ZrTiPd2Sn2 [P-4m2], at 6 GPa / r²SCAN (remark: without LO-TO splitting) / top optical phonon 243 cm⁻¹
NbVO5 [Cm] / RPBE / calculated band gap 1.8 eV
HfSe2 [P6_3/mmc] / PBE+D3(BJ) / density 7.675 g/cm³ / mean distance to the nearest neighbour 2.688 Å / lattice constant a 3.636 Å / lattice constant c 12.71 Å / shortest distance from Hf to another atom 2.688 Å [experimental value: HfSe2 (P-3m1): density 7.46 g/cm³]
GeSc2SeTe3 [Imm2], +3% isotropic strain within the (100) plane / GGA-PBE / volume 30 Å³ per atom
VMo4 [Fmmm] / PET-OMAD-S (machine-learned potential) / volume 15 Å³ per atom
TaWO4 [Pmn2_1] / r²SCAN / density of states within about 0.4 eV of the Fermi level 0.352 states/eV per atom
MnSnNSb [P3m1] / r²SCAN / net moment 0.8 μB per atom
Ag2Cu3 [R-3m] / EAM (force field) / bulk modulus 113 GPa
ordered AlAs0.5Sb0.5 [P-4m2] / r²SCAN / mean electron mass 0.19 electron masses
BN [Fmm2], -1% uniaxial strain along [010] / r²SCAN+rVV10 / volume 9 Å³ per atom [experimental value: unstrained BN (F-43m): volume 5.91 Å³/atom (diffraction)]
MgCdScGa3O8 [R3m], using the MgCdAlGa3O8 cell parameters / GGA-PBEsol / calculated band gap 2.6 eV
ordered PbGe0.5Sn0.5 [R3m] / PW91 / density of states within about 0.2 eV of the Fermi level 0.277 states/eV per atom
scheelite-type SrWO4, at p = 8 GPa / PET-OMAD-S (machine-learned potential) / volume 13 Å³ per atom
Zn3InGaO6 [R3m], uniaxially strained by +2% along [0001] / MACE-MPA-0 (machine-learned potential) / volume 12 Å³ per atom
CaOsS3 [Pnma] / GGA-PBE / energy of formation -0.8 eV per atom
Sr2NCl [R-3m] / CHGNet 0.3.0+D3(BJ) (machine-learned potential) / lowest optical phonon at the zone centre (negative if imaginary) 72.76 cm⁻¹